Compound	Space group	Case	observed	Functional	Remark	Result
tetragonal Ag3Hg2In3Se8	P-4	-	-	DFT (PBEsol)	-	formation energy per atom -0.33 eV per atom
zirconium oxide	-	(001) thin film, thickness ~8 Å, Se replacing the outermost O atoms	-	SCAN	-	E_vac − E_CBM 5.06 eV
NaIBr2	P63/mmc	-	-	HSE06 hybrid DFT	-	volume per atom 38.6 A^3/atom
CuCNS	P63mc	Zn substituting for Cu, 1 in 8	undoped CuCNS (P63mc): band gap = 3.6 eV	HLE17	-	theoretical largest gap near E_F 2.030 eV; theoretical highest occupied to lowest unoccupied eigenvalue gap 0.000 eV
YZnGa2	P4/mmm	neutral Zn-on-Y antisite, 32-atom cell, from the pure elements	-	DFT (PBEsol)	-	ΔE_f 3.22 eV
tetragonal CaMg2Pd9	P4/mmm	Pb(Mg) defect, substituted fraction x = 1/4	-	SCAN	doubtful: it includes the strain energy of another functional's geometry	substitutional energy 0.90 eV
Na2Te3Mo3O16	C2	neutral O vacancy (site 3 of 8), 24-atom cell	-	TASK	-	total spin magnetic moment of the cell 1.999 μ_B; max. atomic spin moment m_s 0.939 μ_B
tetragonal ordered Cs2Ba0.5Sr0.5CdAs2	I-42m	-	-	rMS-RPBEl	-	volume per atom 39.5 A^3/atom
tetragonal SmCu2Sn2(1 0 0) slab	P4/nmm	thickness t = 4.4 Å	-	r2SCAN meta-GGA	-	magnetic moment 1.19 μB per atom
NaSrVF6	P312	neutral F interstitial, 27-atom cell	-	PBE0	-	theoretical highest occupied to lowest unoccupied eigenvalue gap 1.043 eV; total spin magnetic moment of the cell 5 μ_B; max. atomic spin moment m_s 1.629 μ_B
In5GaP3As3	Pmm2	neutral Ga interstitial, 24-atom cell, from the pure elements	-	r²SCAN+D3(BJ)-ATM+SOC	doubtful: it includes the strain energy of another functional's geometry	ΔE_f 2.61 eV
rhombohedral Sc4NiPt3Se14	R-3m	-	-	r2SCAN meta-GGA	-	mixing energy relative to Sc2Ni2Se7 and Sc2Pt2Se7 in the Fd-3m structure 4.322 meV per atom
tetragonal ScAuAg	P4/mmm	-	-	r²SCAN+SOC	doubtful: it includes the strain energy of another functional's geometry	formation energy per atom -0.63 eV per atom
Ru4Ir	P-6m2	Co substituting for Ru (site 4 of 5), 12.5% Co	-	r²SCAN-L	-	D(E) averaged from about 0.4 eV below to about 0.4 eV above E_F 0.930 states/eV per atom; spin polarisation near the Fermi level -1.95 %; total spin magnetic moment of the cell 1.419 μ_B; max. atomic spin moment m_s 1.426 μ_B
CrTe2I	C2/m	sheet, 1 layer	-	HISS	-	magnetic moment 0.75 μB per atom
tetragonal TiMnRh2	P4/mmm	neutral V(Ti) defect, 32-atom host supercell	-	r²SCAN+rVV10	-	D(E) averaged from about 0.4 eV below to about 0.4 eV above E_F 0.380 states/eV per atom; spin polarisation near the Fermi level 33.57 %; total spin magnetic moment of the cell 38.23 μ_B; max. atomic spin moment m_s 4.154 μ_B
monoclinic Mg3Cd2HgS6	Cm	neutral V(S) defect (site 3 of 6), 36-atom host supercell	-	DD-RSH-CAM	-	theoretical largest gap near E_F 2.802 eV; theoretical highest occupied to lowest unoccupied eigenvalue gap 2.802 eV
Hf2Mo3Ge4	P21/c	(010) surface, 10.2 Å film	-	HISS	-	D(E) averaged from about 0.2 eV below to about 0.2 eV above E_F 0.276 states/eV per atom
tetragonal ordered Ta0.8Nb0.2Mo(1 1 0) slab	P4/mmm	thickness t = 9.0 Å	-	SevenNet-0 (machine-learned potential)	-	surface formation energy 2.55 J/m²
rhombohedral ZnReF6	R-3	-	-	DFT (PBEsol)	-	formation energy per atom -2.10 eV per atom
Hf5Si4	P41212	Sn substituting for Si (site 1 of 2), 1 in 16	-	SG4	doubtful: it includes the strain energy of another functional's geometry	substitutional energy 1.65 eV
tetragonal BaLa4	I4/mmm	neutral V(La) defect (next to 4 Ba and 8 La), 25-atom host supercell	-	r2SCAN meta-GGA	-	D(E) averaged from about 0.4 eV below to about 0.4 eV above E_F 1.551 states/eV per atom
cubic HfMn	Fd-3m	Zr(Hf) defect, substituted fraction x = 1/12	-	DFT (PBEsol)	doubtful	a 11.46 Å; mean dopant–neighbour distance over the 14 closest atoms 3.003 Å; ΔV/V (per-atom volumes) 0.389 %
Mn3Ir	Pm-3m	(111) surface, 4.1 Å film	-	DFT (PBEsol)	-	work function φ 5.17 eV